{"formula": "NaInSe2", "sg": "R-3m", "xc": "revPBE+D3", "V/N [Å³ per atom]": 23.2, "observed": "volume 23.79 Å³/atom (diffraction)"}
{"formula": "chalcopyrite AlCuS2", "xc": "r2SCAN", "bulk modulus B [GPa]": 88, "observed": "bulk modulus 94 GPa (chalcopyrite)"}
{"formula": "tetragonal Cr5Si3", "xc": "optB86b-vdW", "net spin moment [Bohr magnetons per atom]": 0.00}
{"formula": "β-CrK2O4", "xc": "PET-OMATPES (a learned potential that was trained on r2SCAN), at its own relaxed structure and not DFT's", "V/N [Å³ per atom]": 16.5, "observed": "volume 16.84 Å³/atom (diffraction)"}
{"formula": "MnSiO3", "sg": "P21/c", "xc": "LAK", "V/N [Å³ per atom]": 11.7, "observed": "volume 11.39 Å³/atom (diffraction)"}
{"formula": "tetragonal scheelite BiO4V", "sg": "I41/a", "xc": "B3LYP", "lattice constant a [angstrom]": 5.160, "length of lattice vector c [angstrom]": 11.781, "observed": "a = 5.147, c = 11.722 Å (tetragonal scheelite type)"}
{"formula": "CaGeO3 perovskite", "sg": "Pnma", "xc": "PBEsol", "elastic tensor component C33 [GPa]": 316, "elastic tensor component C44 [GPa]": 118, "elastic tensor component C66 [GPa]": 136}
{"formula": "Sr2Co2O5 (strontium cobalt oxide)", "sg": "Ima2", "xc": "rev-vdW-DF2", "lattice constant a [angstrom]": 16.232, "unit cell dimension b [angstrom]": 5.394, "length of lattice vector c [angstrom]": 5.325, "observed": "a = 5.47, b = 5.574, c = 15.745 Å (brownmillerite, on the paper's own axes)"}
{"formula": "2-MnP4", "xc": "vdW-DF2", "Mn spin moment [Bohr magnetons]": 0.00}
{"formula": "W5B21", "sg": "P63/m", "xc": "r2SCAN+D4", "lattice constant a [angstrom]": 8.949, "length of lattice vector c [angstrom]": 6.329}
{"formula": "OsTe2", "sg": "Pa-3", "xc": "BLYP", "enthalpy of formation [eV per atom]": 0.06}
{"formula": "skutterudite As3Rh", "xc": "rev-vdW-DF2", "computed bandgap [eV]": 0.00}
{"formula": "double perovskite Cl6Cs2FeNa", "xc": "PBE+U", "remark": "the highest of several", "longitudinal-optical (LO) phonon frequency at the Brillouin zone center [1/cm]": 274}
{"formula": "pyrope (Al2Mg3O12Si3)", "xc": "r2SCAN", "lattice constant a [angstrom]": 11.444, "observed": "a = 11.459 Å (pyrope)"}
{"formula": "CsCl-type CsI", "sg": "Pm-3m", "xc": "MS2", "V/N [Å³ per atom]": 48.9, "observed": "volume 47.62 Å³/atom (diffraction)"}
{"formula": "rocksalt CTh", "xc": "rVV10", "enthalpy of formation [eV per atom]": -0.30, "observed": "formation enthalpy -29.6 kcal/mol (298.15 K, combustion calorimetry)"}
{"formula": "tetragonal InSe2Tl", "sg": "I4/mcm", "xc": "revPBE+D3", "elastic tensor component C33 [GPa]": 78.5, "elastic tensor component C44 [GPa]": 15.2, "elastic tensor component C66 [GPa]": 13.9, "observed": "C33 83.54 GPa (single crystal, ultrasonic pulse-echo overlap), C44 11.88 GPa (single crystal, ultrasonic pulse-echo overlap), C66 11.24 GPa (single crystal, ultrasonic pulse-echo overlap)"}
{"formula": "rutile MnF2", "sg": "P42/mnm", "xc": "LDA", "longitudinal elastic wave velocity [km s⁻¹]": 5.85, "shear-wave speed [km s⁻¹]": 2.54, "θ_Debye [K]": 358, "observed": "longitudinal speed of sound 5.71 km/s (rutile, polycrystal), transverse speed of sound 2.841 km/s (rutile, 300 K, Hill average of single-crystal constants, pulse ultrasonic), Debye temperature 397.6 K (rutile, 298 K, from elastic constants, from Hill average sound velocities at room temperature, resonance)"}
{"formula": "filled skutterudite CeFe4P12", "sg": "Im-3", "xc": "PBE0", "V/N [Å³ per atom]": 13.6}
{"formula": "BaZnF4 (barium zinc fluoride)", "sg": "Cmc21", "xc": "MS2", "bulk modulus B [GPa]": 59}
{"formula": "rock-salt TmTe", "sg": "Fm-3m", "case": "4f electrons in the valence", "xc": "PBE0", "computed minimum direct band gap [eV]": 1.48, "observed": "band gap 0.3 eV (approximate value)"}
{"formula": "orthorhombic perovskite InLaO3", "xc": "PBEsol", "enthalpy of formation [eV per atom]": -2.58}
{"formula": "Ca2Fe2O5 (calcium iron oxide)", "sg": "Pnma", "xc": "r2SCANh", "enthalpy of formation [eV per atom]": -2.50, "observed": "formation enthalpy -511.3 kcal/mol, or -2.4636 eV/atom (298 K)"}
{"formula": "rocksalt OSr", "sg": "Fm-3m", "xc": "B3LYP", "enthalpy of formation [eV per atom]": -2.99, "observed": "formation enthalpy -3.13 eV/atom (cubic)"}